Simulation summary

- Sr2TiIrO6 [#123]: MACE-MPA-0 (machine-learned potential) bulk modulus 171 GPa
- WMoTe4 [#187], (0001) biaxial strain, ε = +2%: optB88-vdW energy relative to the unstrained cell 9.288 meV/atom, mean in-plane stress, positive in tension 2.709 GPa
- TiSiO4 (titanium orthosilicate) [#82]: optB88-vdW (remark: doubtful: it relaxed to a cell whose proportions differ from the given one's by over 8%) elastic constant C13 10.15 GPa, elastic constant C33 53.22 GPa, elastic constant C44 4.20 GPa, Poisson's ratio (Hill average) 0.192, longitudinal speed of sound in a polycrystal 3.395 km/s, transverse speed of sound in a polycrystal 2.095 km/s
- GdCoNi4 [#65], +1.5% uniaxial deformation along [100], cell otherwise fixed: WC density of states within about 0.2 eV of the Fermi level 1.199 states/eV per atom, spin polarisation near the Fermi level -53.52 %, largest spin moment on one atom 6.853 μB
- WSi [#187]: PBEsol volume 14.7 Å³/atom
- MnIrNiIn [#216]: PET-OMat-S (machine-learned potential) (remark: without LO-TO splitting) highest zone-center phonon 195 cm-1
- Tb2MnVO6 [#14]: PBE+U lattice constant a 5.353 Å, lattice constant b 5.729 Å, lattice constant c 9.472 Å, β of the conventional cell 124.1 °
- Ga2In3BN6 [#38]: PBEsol density 7.340 g/cm³, mean distance to the nearest neighbour 1.950 Å, lattice constant a 4.428 Å, lattice constant b 4.471 Å, lattice constant c 13.23 Å, mean distance from the B site to its 6 nearest neighbours 2.016 Å
- FePtGe2 [#4]: PET-OMat-S (machine-learned potential) formation energy -0.15 eV/atom
- Li3AgC2O6 [#12], P = 12 GPa: PBEsol calculated band gap 2.27 eV
- CoAg [#187], ferromagnetic (10-11) planes stacked antiferromagnetically: revPBE (remark: doubtful: it includes the strain energy of another functional's geometry) energy relative to the ferromagnetic start 218.7 meV per Co atom
- Ge3Si3N8 [#146]: PBEsol lattice constant a 9.377 Å, lattice constant c 5.758 Å, density 4.706 g/cm³, mean distance to the nearest neighbour 1.766 Å, shortest distance from Si to its first shell of neighbours 1.735 Å, longest distance from Si to its first shell of neighbours 1.788 Å
- AgRu3 [#221], in the Ru3Rh lattice: PBE+D3(BJ) lowest optical phonon at the zone centre (negative if imaginary) 136.7 cm⁻¹
- Pb2HfTiO6 [#160]: rSCAN electron effective mass 1.34 m_e
- wurtzite gallium mononitride [#186], (0001) biaxial strain, ε_∥ = +3.6%, ε_⊥ = 0: PBE mean distance to the nearest neighbour 1.999 Å, shortest distance from Ga to its first shell of neighbours 1.999 Å, longest distance from Ga to its first shell of neighbours 2.024 Å
- wurtzite SiGe, -3.6% uniaxial deformation along [0001], cell otherwise fixed: r2SCAN energy relative to the unstrained cell 18.88 meV/atom, uniaxial stress, positive in tension -8.137 GPa
- YScGaN3 [P3m1]: PBEsol hole mass (harmonic mean over directions) 0.648 m_e
- zinc-blende gallium monophosphide: PBE shear modulus (Hill average) 51.30 GPa, Young's modulus (Hill average) 125.7 GPa, elastic constant C11 124.8 GPa, elastic constant C12 52.04 GPa, elastic constant C44 64.56 GPa [measured: shear modulus = 56.5 GPa, Young's modulus = 142 GPa, C11 = 141.2 GPa (zincblende, single crystal, 300 K, n-type, 1-8e16 cm-3), C12 = 62.5 GPa (cubic, single crystal), C44 = 70.33 GPa (single crystal, 300 K)]
- rock-salt LaSe [Fm-3m]: PBEsol bulk modulus 78 GPa [measured: bulk modulus = 74 GPa (powder, synchrotron X-ray diffraction in a diamond anvil cell)]
- InGaAlN3 [#9]: PBE volume 12.7 Å³/atom
- TaNb3N4 [Imm2]: PBEsol formation energy -1.38 eV/atom
- WMo3Te8 [#44]: rev-vdW-DF2 formation energy -0.21 eV/atom
- LiHNb2O6 [#146], P = 6 GPa: PBEsol (remark: doubtful) electron effective mass 1.48 m_e
- Mg5MnSe2Te4 [#8]: PBE electron effective mass 1.40 m_e
- LiInO2 (lithium indate) [#65]: PBE formation energy -1.68 eV/atom
- SnSi2Ge3 [I-4m2]: PBEsol energy relative to the C222 order 3.199 meV/atom
- SnBrI, sheet: HSE06@PBE (remark: doubtful) electron affinity 3.76 eV
- PbTiS3 [#160], under uniaxial strain of +2% in the [11-20] direction: LDA energy relative to the unstrained cell 2.407 meV/atom, uniaxial stress, positive in tension 1.775 GPa
- Ga2NP [#156], (0001) biaxial strain, ε_∥ = +3%, ε_⊥ = 0: PBE mean distance to the nearest neighbour 2.120 Å, shortest distance from N to its first shell of neighbours 1.990 Å, longest distance from N to its first shell of neighbours 2.186 Å
- Pt3CdSe4, nanosheet, in the Pt3GeSe4 lattice: PBE (remark: doubtful) electron affinity 4.86 eV
- Ir3NiSi4 [R3], on the lattice of Co3NiSi4: PBEsol mean distance to the nearest neighbour 2.294 Å, mean distance from the Ir site to its 13 nearest neighbours 2.533 Å
- VSe2 (vanadium(IV) selenide) [#164]: HSEsol magnetic moment 0.00 μB/atom